{"formula": "SrCaAsI", "sg": "Pmm2, #25", "case": "+0.5% biaxial strain in the (001) plane", "xc": "HSE03", "calculated minimum direct band gap [eV]": 1.538}
{"formula": "Zr5CO4", "sg": "R-3m, #166", "case": "at 6 GPa", "xc": "GGA-PBEsol", "electronic density of states near the Fermi level (within about 0.2 eV) [states/eV per atom]": 0.355}
{"formula": "CdZn2Se3", "sg": "Cc", "xc": "LDA", "remark": "doubtful: it includes the strain energy of another functional's geometry", "energy relative to the ordered Imm2 structure [meV/atom]": -0.670}
{"formula": "dirhodium trisulfide", "sg": "R-3c, #167", "case": "at 3 GPa", "xc": "GGA-PBE", "frequency of the lowest Γ-point optical mode (negative values denote imaginary frequencies) [1/cm]": 161.3}
{"formula": "TaMo3S7Te", "sg": "Cm, #8", "case": "-1.5% biaxial strain in the (100) plane", "xc": "r²SCAN+D3(BJ)", "maximum first-shell bond length around sulfur [angstrom]": 2.444, "out-of-plane strain normal to (100) [%]": 0.571}
{"formula": "Al3PAsSb", "sg": "Cm, #8", "case": "+4.5% biaxial strain in the (001) plane", "xc": "GGA-PBE", "atomic volume [Å³ per atom]": 26.0}
{"formula": "Ti2CrN3", "sg": "Immm, #71", "case": "+1.6% biaxial strain in the (001) plane", "xc": "WC", "electronic density of states near the Fermi level (within about 0.2 eV) [states/eV per atom]": 0.394, "spin polarisation in the vicinity of the Fermi level [%]": -17.53, "maximum local spin moment [Bohr magnetons]": 1.993}
{"formula": "YSc2N3", "sg": "P-3m1, #164", "case": "+2% uniaxial strain along [0001], other dimensions held", "xc": "GGA-PBEsol", "calculated bandgap [eV]": 0.00}
{"formula": "quartz-type germanium(IV) oxide", "case": "-1.2% biaxial strain in the (0001) plane", "xc": "PET-MAD-S 1.6+D3(BJ) (machine-learned potential)", "total energy per atom referenced to zero strain [meV/atom]": 0.895, "mean in-plane normal stress in the tension-positive convention [GPa]": -0.908}
{"formula": "lanthanum orthoniobate", "sg": "P-4m2, #115", "xc": "GGA-PBEsol", "directional harmonic mean hole mass ⟨1/m_h*⟩⁻¹ [m_e]": 7.150}
{"formula": "La2ScRuO6", "sg": "P4/mmm, #123", "xc": "GGA-PBE", "magnetic moment per atom [μB/atom]": 0.08}
{"formula": "ordered Sc0.5In0.5N", "sg": "C2/m, #12", "case": "+1% biaxial strain in the (001) plane", "xc": "PET-MAD-S 1.6+D3(BJ) (machine-learned potential)", "total energy per atom referenced to zero strain [meV/atom]": 2.697, "mean in-plane normal stress in the tension-positive convention [GPa]": 3.553}
{"formula": "hexagonal trirubidium antimonide", "sg": "P6_3/mmc, #194", "case": "-2.4% biaxial strain in the (0001) plane", "xc": "CHGNet 0.3.0 (machine-learned potential)", "total energy per atom referenced to zero strain [meV/atom]": 3.000, "mean in-plane normal stress in the tension-positive convention [GPa]": -0.393}
{"formula": "boron nitride", "sg": "P-6m2, #187", "case": "+1% biaxial strain in the (0001) plane", "measured": "unstrained BN (F-43m): volume 5.91 Å³/atom (diffraction)", "xc": "GFN1-xTB (tight binding)", "atomic volume [Å³ per atom]": 9.4}
{"formula": "InScSi2O7", "sg": "C2, #5", "xc": "GGA-PBE", "compression modulus [GPa]": 153}
{"formula": "alpha-cristobalite silicon(IV) oxide", "sg": "P4_12_12, #92", "measured": "formation enthalpy -909.5 kJ/mol (α-cristobalite, 298 K)", "xc": "r²SCAN+D3(BJ)", "formation enthalpy [eV atom⁻¹]": -3.03}
{"formula": "elpasolite Cs2LiLaI6", "xc": "BLYP", "remark": "without LO-TO splitting", "highest optical phonon frequency at Γ [1/cm]": 167}
{"formula": "FeNiB2", "sg": "Pmc2_1, #26", "xc": "LDA", "atomic volume [Å³ per atom]": 7.5}
{"formula": "ordered CdS0.5Te0.5", "sg": "R3m, #160", "case": "at 1 GPa", "xc": "SevenNet-l3i5 (machine-learned potential)", "atomic volume [Å³ per atom]": 30.3}
{"formula": "CuAlSiSe4", "sg": "I-4", "case": "+3% biaxial strain in the (001) plane", "xc": "LDA", "total energy per atom referenced to zero strain [meV/atom]": 8.579, "mean in-plane normal stress in the tension-positive convention [GPa]": 1.957}
{"formula": "IrCo3GeSi3", "sg": "R3, #146", "xc": "SevenNet-l3i5 (machine-learned potential)", "shear modulus (VRH average) [GPa]": 59.39, "aggregate Young's modulus Y (VRH) [GPa]": 158.7, "elastic stiffness coefficient c11 [GPa]": 236.7, "elastic stiffness coefficient c12 [GPa]": 105.9, "elastic stiffness coefficient c13 [GPa]": 123.6, "elastic stiffness coefficient c33 [GPa]": 284.5}
{"formula": "Tl2AlGaSe2Te2", "case": "sheet", "xc": "GGA-PBEsol", "directional harmonic mean hole mass ⟨1/m_h*⟩⁻¹ [m_e]": 0.227}
{"formula": "LaPt5", "sg": "P6/mmm", "xc": "WC", "remark": "doubtful", "electronic density of states near the Fermi level (within about 0.2 eV) [states/eV per atom]": 0.724}
{"formula": "GeTi2VO8", "sg": "Cmm2", "case": "on the lattice of HfTi2VO8", "xc": "GGA-PBE", "magnetic moment per atom [μB/atom]": 0.08}
{"formula": "Cs2Au2I3Cl3", "sg": "Fmm2", "xc": "GGA-PBEsol", "calculated minimum direct band gap [eV]": 0.623}
{"formula": "Mn2OSe", "sg": "C2, #5", "case": "on the lattice of Cu2OSe", "xc": "r²SCAN", "magnetic moment per atom [μB/atom]": 2.00}
{"formula": "2H-tungsten(IV) telluride", "measured": "WTe2 (Pmn21): Young's modulus 149.1 GPa (monolayer)", "xc": "rev-vdW-DF2", "shear modulus (VRH average) [GPa]": 30.51, "aggregate Young's modulus Y (VRH) [GPa]": 71.95, "elastic stiffness coefficient c11 [GPa]": 130.6, "elastic stiffness coefficient c12 [GPa]": 25.44, "elastic stiffness coefficient c13 [GPa]": 9.56}
{"formula": "CdO", "sg": "Fm-3m", "measured": "Debye temperature 450 K", "xc": "r²SCAN", "isotropic aggregate V_P [km/s]": 5.199, "S-wave velocity of the polycrystalline material [km/s]": 2.531, "Debye temperature (elastic) [K]": 358.5}
{"formula": "aluminum fluoride oxide", "sg": "Pmmn, #59", "xc": "HSE06@PBE", "calculated minimum direct band gap [eV]": 7.395}
{"formula": "CaPbSe2", "sg": "R-3m, #166", "xc": "LDA", "m_e* [m_e]": 0.19}
{"formula": "GaBAsSb", "sg": "R3m", "xc": "r²SCAN+rVV10", "length of lattice vector a [angstrom]": 3.298, "lattice parameter c [angstrom]": 25.05, "calculated density [g/cm^3]": 5.851, "mean NN distance [angstrom]": 2.251}
{"formula": "ordered Sn0.0625Ge0.0625Si0.875", "sg": "P-42m, #111", "xc": "PET-OMat-S (machine-learned potential)", "compression modulus [GPa]": 81}